Computed values

RbZnFeF6 (Imma, orthorhombic) was studied in PBE+U, where its formation enthalpy equals -2.8 eV per atom.

Within rVV10, Pb2SnGeF8 (P4mm, tetragonal) is found to have a direction-averaged hole mass m_h (harmonic mean) of 3.412 m₀.

Cu2Co3Pt (Cmmm) was studied in SevenNet-0 (machine-learned potential), where its formation enthalpy equals 0.2 eV per atom.

Ta5Nb (Pmm2, orthorhombic) was studied in PET-OMAD-S (machine-learned potential), where its formation enthalpy equals 0.2 eV per atom.

Within LAK, a two-dimensional (2D) nanosheet of SnGeSe2 (+4.8% in-plane biaxial strain) is found to have an effective mass of electrons of 0.28 m₀.

Within r²SCAN, double perovskite cesium silver indium bromide is found to have a lattice constant a of 11.07 Å, a mass density of 4.743 g/cc and a mean distance to the closest neighbouring atom of 2.957 Å. In experiments on Cs2AgInBr6 (Fm-3m), a = 11 Å (cubic double perovskite, powder, XRD).

Within rVV10, a two-dimensional (2D) nanosheet of In3AlGa2Se6 is found to have a direction-averaged hole mass m_h (harmonic mean) of 2.344 m₀.

In3AlP2Sb2 (R3m, rhombohedral) was studied in SevenNet-l3i5+D3(BJ) (machine-learned potential) (remark: without LO-TO splitting), where its ω_max(Γ) equals 328 cm^-1.

Ti2N2IBr (Pmm2, orthorhombic) was studied in SevenNet-0+D3(BJ) (machine-learned potential), where its bulk modulus B equals 41 GPa.

Within GGA-PBEsol, BaSrZr2O6 (Pmm2, orthorhombic) ([010] axis strained by -1.5%, remaining dimensions unchanged) is found to have a mean distance to the closest neighbouring atom of 2.197 Å, a shortest Sr–neighbor distance in the first coordination shell of 2.705 Å and a distance from strontium to the furthest atom in its first coordination sphere of 3.204 Å.

KBiHf2O6 (Amm2, orthorhombic) (initial space group Amm2) was studied in GGA-PBE, where its formation enthalpy equals -2.6 eV per atom.

half-Heusler TiPtGe (F-43m, cubic) ((111) biaxial strain, ε_∥ = +1%, ε_⊥ = 0) was studied in GGA-PBEsol, where its strain energy equals 4.110 meV per atom and its ⟨σ_∥⟩ (tension positive) equals 3.725 GPa.

Within r²SCAN, bromellite (beryllium oxide) ((0001) in-plane biaxial strain of -1%) is found to have a calculated smallest direct gap of 8.511 eV. In the lab, unstrained BeO (P63mc) shows a band gap of 10.6 eV.

Within LDA, spinel cadmium aluminate (ε_[001] = +0.8%, uniaxial) is found to have an effective mass of electrons of 0.31 m₀.

In8P7As (R3, rhombohedral) (ε_[0001] = -2.4%, uniaxial) was studied in PET-MAD-S 1.6 (machine-learned potential), where its strain energy equals 3.903 meV per atom and its tension-positive uniaxial stress equals -2.166 GPa.

Within HSE06@PBE, In3AlN4 (C2/m) (+2% uniaxial strain along [001]) is found to have a calculated smallest direct gap of 2.318 eV.

Within r2SCAN+D3(BJ), alpha-Bi2SeO5 ((100) in-plane biaxial strain of -4.5%) is found to have an effective mass of electrons of 0.67 m₀.

Within GGA-PBEsol, TlAu3S2 (C2/m, monoclinic) is found to have a calculated smallest direct gap of 0.721 eV.

Within SevenNet-l3i5 (machine-learned potential), GeHfO4 (P21/m, monoclinic) (ε_[100] = +1.5%, uniaxial) is found to have a mean atomic volume of 18 Å3/atom. In the lab, unstrained GeHfO4 (I41/a) shows a volume of 10.34 Å³/atom (diffraction).

Within GGA-PBE, a two-dimensional (2D) nanosheet of BiSb3S3Te3 (+1.5% in-plane biaxial strain) is found to have a mean distance to the closest neighbouring atom of 2.836 Å, a vertical distance between the top and bottom atoms of 7.059 Å, a shortest Bi–neighbor distance in the first coordination shell of 2.870 Å and a distance from bismuth to the furthest atom in its first coordination sphere of 3.138 Å.

ZrPtSi (F-43m, cubic) was studied in GGA-PBEsol, where its formation enthalpy equals -1.1 eV per atom.

Within r2SCAN+rVV10+SOC, PbMgSeTe (R3m, rhombohedral) is found to have a mean atomic volume of 32 Å3/atom.

Ta3V2N5 (Amm2, orthorhombic) was studied in GGA-PBEsol, where its mean atomic volume equals 10 Å3/atom.

Within PBE+U, Li3Ni3TeO8 (R-3m) is found to have a mean atomic volume of 10 Å3/atom.

Within GGA-PBEsol, Li3Ni3AgO8 (R-3m, rhombohedral) (under 5 GPa) is found to have a calculated band-gap energy of 0.0 eV.

Within PET-OMAD-S (machine-learned potential), Cu3GaN (Pm-3m, cubic) is found to have a G_H of 26.93 GPa, an E_VRH of 75.52 GPa, a c11 of 185.1 GPa, a c12 of 100.3 GPa, a c44 of 19.69 GPa and a Voigt-Reuss-Hill Poisson ratio ν_VRH of 0.402.

AgAuSn (I4/mmm, tetragonal) (ε_[110] = +1.5%, uniaxial) was studied in GGA-PBEsol, where its lattice constant a equals 4.131 Å, its c lattice constant equals 13.95 Å, its mass density equals 11.81 g/cc, its mean distance to the closest neighbouring atom equals 2.765 Å, its shortest Ag–neighbor distance in the first coordination shell equals 2.847 Å and its distance from silver to the furthest atom in its first coordination sphere equals 3.087 Å.

BaPbIrO4 (I4mm) was studied in MACE-MPA-0 (machine-learned potential) (remark: without LO-TO splitting), where its ω_max(Γ) equals 535 cm^-1.

Within BLYP, RuGe2 (Cmce, orthorhombic) ((001) in-plane biaxial strain of +2%) is found to have a calculated band-gap energy of 0.0 eV.

Within GGA-PBE, RhCu (Pm-3m, cubic) (under 12 GPa) is found to have an average DOS within approximately ±0.2 eV of the Fermi level of 1.978 states/eV per atom and a mean Fermi speed of 2.703 10⁵ m/s.

Within r²SCAN, ScGa2AlO6 (R3, rhombohedral) (same cell size and shape as ScIn2AlO6) is found to have a calculated smallest direct gap of 3.615 eV.

NbTiO4 (P4/mmm, tetragonal) was studied in GGA-PBEsol, where its formation enthalpy equals -2.7 eV per atom.